Simulation summary

Q: What does r²SCAN + spin-orbit coupling give for holes in TaVO5 (Pnma)?
A: The Seebeck coefficient at 300 K (doping 1e+18 per cm³) is 694 μV/K, the Seebeck coefficient at 300 K (doping 1e+19 per cm³) is 496 μV/K, the Seebeck coefficient at 300 K (doping 1e+20 per cm³) is 298 μV/K and the Seebeck coefficient at 300 K (doping 1e+21 per cm³) is 108 μV/K.

Q: What does r²SCAN give for β-GaNaO2?
A: The volume is 13.1 Å³/atom.
In experiments on it, the volume is 13.12 Å³/atom (diffraction).

Q: What does HSE06 + spin-orbit coupling give for CB electrons in MgSrF4 (#63)?
A: The Seebeck coefficient at 600 K (doping 1e+18 per cm³) is -512 μV/K, the Seebeck coefficient at 600 K (doping 1e+19 per cm³) is -316 μV/K and the Seebeck coefficient at 600 K (doping 1e+20 per cm³) is -138 μV/K.

Task: estimate the r²SCAN result for SmAsO4 (I41/amd) (at 600 K).
Answer: lattice thermal conductivity (a) 4.9 W/(m K), lattice thermal conductivity (b) 4.9 W/(m K) and lattice thermal conductivity (c) 6.3 W/(m K)

Task: estimate the r²SCAN+U result for β-FeSO4 (at 600 K).
Answer: frequency below which heat is carried in 100 nm grains (50%) 74 cm-1 and frequency below which heat is carried in 100 nm grains (90%) 253 cm-1

Q: What does r²SCAN give for Ti2ZnBaO6 (#15)?
A: The electron Frohlich coupling is 7.06, the hole Frohlich coupling is 4.98, the hole polaron binding is 309 meV and the mean longitudinal polar phonon is 56 meV.

Q: What does r²SCAN give for Ag5OF5 (#12) (remark: has imaginary modes; may be too low, without LO-TO splitting)?
A: The highest phonon frequency is 375 cm-1.

Q: What does r²SCAN give for CaZn2(PO4)2 (P-1) (at 300 K)?
A: The frequency below which heat is carried in 100 nm grains (50%) is 50 cm-1 and the frequency below which heat is carried in 100 nm grains (90%) is 154 cm-1.

Task: estimate the r²SCAN result for AlSc3O6 (#148).
Answer: vibrational free energy (50 K) 76 meV/atom, vibrational free energy (100 K) 75 meV/atom, vibrational free energy (200 K) 70 meV/atom, vibrational free energy (298 K) 59 meV/atom, vibrational free energy (600 K) -10 meV/atom and vibrational free energy (1000 K) -157 meV/atom

Q: What does r²SCAN give for BiTi2 (#139)?
A: The mean linear thermal expansion (100 K) is 5.3 ppm/K, the mean linear thermal expansion (200 K) is 7.3 ppm/K, the mean linear thermal expansion (300 K) is 7.7 ppm/K, the mean linear thermal expansion (400 K) is 7.8 ppm/K, the mean linear thermal expansion (500 K) is 7.8 ppm/K and the mean linear thermal expansion (700 K) is 7.7 ppm/K.

Task: estimate the r²SCAN result for TiHfO4 (#18) (remark: without LO-TO splitting).
Answer: top optical phonon 800 cm-1

Task: estimate the r²SCAN result for AlLaO3 (#74).
Answer: highest mode slope 5.9 cm-1/GPa, highest mode Gruneisen parameter 1.54, least Gruneisen parameter of modes from 50 cm-1 -2.1 and bulk modulus 201 GPa
In the lab, AlLaO3 (R-3c) shows a bulk modulus of 190 GPa.